[HSE06 hybrid DFT] MgCO3·5H2O (P-1): calculated smallest direct gap = 6.72 eV
[r2SCAN meta-GGA] CuBS2 (R-3m): crystal density = 4.06 g/cm^3, cohesion energy = 3.79 eV per atom, total DOS at the Fermi energy = 0.119 per eV per atom
[r2SCAN meta-GGA] MgNb (P4/nmm): E_form = 0.02 eV per atom
[r2SCAN meta-GGA] Cu3ZrO5 (P2/c): crystal density = 6.00 g/cm^3, formation energy with respect to competing phases = 82 meV per atom, cohesion energy = 5.19 eV per atom
[r2SCAN meta-GGA] BaCoO2 (I-42d): atomic volume = 15.3 A^3/atom; vs measured: BaCoO2 (P3121): volume = 16.62 Å³/atom (diffraction)
[r²SCAN+rVV10] Y2MnBBi (Cmm2): E_form = -0.61 eV per atom
[r²SCAN+rVV10] AlTaWO7 (P1): crystal density = 7.80 g/cm^3, formation energy with respect to competing phases = 50 meV per atom, cohesion energy = 6.88 eV per atom
[r2SCAN meta-GGA] BaMn2OSe2 (P4/mmm): crystal density = 5.59 g/cm^3, cohesion energy = 4.44 eV per atom
[r²SCAN+U] Fe3GaRh2O9 (P6_3/mcm): formation energy with respect to competing phases = 65 meV per atom
[r2SCAN meta-GGA] Sn12Ge5 (Fd-3m): E_form = 0.07 eV per atom
[r2SCAN meta-GGA] Cs2Ag3HfF12 (C2): net magnetic moment per magnetic atom with unconstrained spin directions = 0.00 Bohr magnetons
[derived from AFQMC on cohesion (with the RPA's size correction)] Zn2OS (I-42d): cohesive energy gain due to electron correlation = 1.37 eV per atom
[the learned potential PET-MAD, at its own relaxed structure and not DFT's] NbZn (P4/nmm): equilibrium volume predicted by a machine-learned interatomic potential = 16.69 A^3/atom, ML-potential energy of formation for structures optimised with the same potential = 0.035 eV per atom, energy relative to competing phases from a machine-learning potential at its own optimized geometries = 236 meV per atom
[r²SCAN+rVV10] Zn2OSe (Pna2_1): atomic volume = 16.2 A^3/atom
[r2SCAN meta-GGA] Mg4Pd7Sb4 (P-43m): net magnetization = 0.00 μ_B/atom
[DFT (PBEsol)] FeNiAs (P4/nmm): E_form = -0.20 eV per atom
[r2SCAN meta-GGA] Sr2Bi2O7 (Imma), (011) surface plane (remark: may be polar): surface energy γ = 1.13 J/m²
[r2SCAN meta-GGA] VTlH (P2_1/m): E_form = -0.14 eV per atom
[r²SCAN+rVV10] HoMnPS (P-3m1): crystal density = 5.43 g/cm^3, formation energy with respect to competing phases = 112 meV per atom
[HSE06 hybrid DFT] AlPO4 (P-1): calculated energy band gap = 6.52 eV; vs measured: AlPO4 (phase not stated): optical gap = 8.1 eV
[r2SCAN meta-GGA] YScZrO5 (P-1): E_form = -3.78 eV per atom
[r2SCAN meta-GGA] Sr2MgAlN3 (P1): E_form = -1.05 eV per atom
[r2SCAN meta-GGA] La2Sc3Ni5 (P2_1/m), without spin polarization: E_form = -0.38 eV per atom
[r²SCAN+rVV10] RbPbCl3 (Cm): crystal density = 4.02 g/cm^3, formation energy with respect to competing phases = 99 meV per atom, cohesion energy = 3.29 eV per atom
[HSE06+D3] Cu2Se3 (Cmc21): E_form = -0.08 eV per atom
[r²SCAN+rVV10] HgReCl6 (C2): spin-spiral stabilization energy relative to the most stable collinear configuration = 4.4 meV per magnetic atom, spin-spiral period = 17 Å, turn angle per unit length of the magnetic spiral = 209 ° per nm
[r2SCAN meta-GGA] CaMgNb2O6 (P4_2/nmc): largest atom-resolved magnetic moment = 0.40 Bohr magnetons, magnetic polarization J = 0.00 T, spin polarization ratio at the Fermi energy (absolute value) = 0.00 %, ferromagnetic stabilization energy relative to the lowest competing magnetic order = -15 meV per magnetic atom
[r2SCAN meta-GGA] Ni4Pd4Cu (I4/mmm): largest atom-resolved magnetic moment = 0.90 Bohr magnetons, magnetic polarization J = 0.43 T, spin polarization ratio at the Fermi energy (absolute value) = 77 %, ferromagnetic stabilization energy relative to the lowest competing magnetic order = 37 meV per magnetic atom
[r²SCAN+U] CoVO3 (P-1): calculated energy band gap = 1.35 eV
[HSEsol] Cs4Sb2IBr2Cl9 (P4/mmm): calculated energy band gap = 0.21 eV
[optB86b-vdW] Ra5Pb2Te4 (R-3m): formation energy with respect to competing phases = 29 meV per atom, total DOS at the Fermi energy = 0.05 per eV per atom
[r²SCAN+rVV10] ThCu5Sb3 (Pm): crystal density = 8.83 g/cm^3, formation energy with respect to competing phases = 44 meV per atom, cohesion energy = 4.21 eV per atom, total DOS at the Fermi energy = 0.29 per eV per atom